Crystal; Space group; Case; Theory; Result; measured
tetragonal Ag2SrAs2; #129; -; DFT (LDA); density of states within about 0.2 eV of the Fermi level 0.306 states/eV per atom; -
delafossite CuRhO2; R-3m; (10-10) surface, 3.6 Å film; DFT (PBEsol); calculated band gap 0.00 eV; CuRhO2 (R-3m): optical gap 1.9 eV (roughly, at an unstated temperature, by diffuse reflectance, on a powder)
IrRhPt6; P-6m2; -; DFT (r2SCAN); density of states within about 0.4 eV of the Fermi level 1.563 states/eV per atom; -
ScGaO3; C2/m; -; DFT (PBEsol); "lattice constant a 12.80 Å; lattice constant b 3.165 Å; lattice constant c 5.941 Å; β of the conventional cell 102.3 °"; -